Simulation summary

Task: estimate the hybrid DFT (HSE06) result for EuAgAs [No. 194].
Answer: magnetic moment 2.33 μB per atom
Measurements on it find a saturation moment per atom of 2.25 μB (single crystal, in a saturating field, along c, 2 K, dc magnetization at 9 T).

Task: estimate the hybrid DFT (HSE06) result for rock salt PbSe [No. 225].
Answer: heat of formation -0.61 eV per atom
As measured, it has a formation enthalpy of -23.8 kcal/mol (NaCl type, 298 K).

Task: estimate the PET-OMat-S (machine-learned potential) result for Ag2AlInSe4 [Pm] (1 + 1 superlattice).
Answer: bulk elastic modulus 41 GPa

Q: What does rSCAN give for BaPdRuSiGe [No. 21] (superlattice with a 1 + 1 repeat)?
A: The density of states within about 0.4 eV of the Fermi energy is 0.347 states/eV per atom.

Q: What does r2SCAN+D3(BJ) give for GaBiSe [No. 12]?
A: The hole effective mass (harmonic mean over directions) is 0.193 m_0.

Q: What does HISS+SOC give for YNi₂B₂C [No. 139]?
A: The density of states within about 0.4 eV of the Fermi energy is 0.324 states/eV per atom.

Q: What does BEEF-vdW give for TiNbAl₂ [No. 123] (superlattice with a 3 + 3 repeat) (remark: doubtful)?
A: The Voigt–Reuss–Hill shear modulus is 72.07 GPa, the Young's modulus E in the Hill approximation is 182.8 GPa, the VRH Poisson's ratio is 0.268, the longitudinal sound speed in the polycrystalline material is 6.814 km/s, the polycrystalline shear wave velocity is 3.836 km/s and the Debye temperature from elastic constants is 499.0 K.

Q: What does PBEsol+DMFT give for NbSe₂H [No. 160]?
A: The computed E_g is 1.36 eV.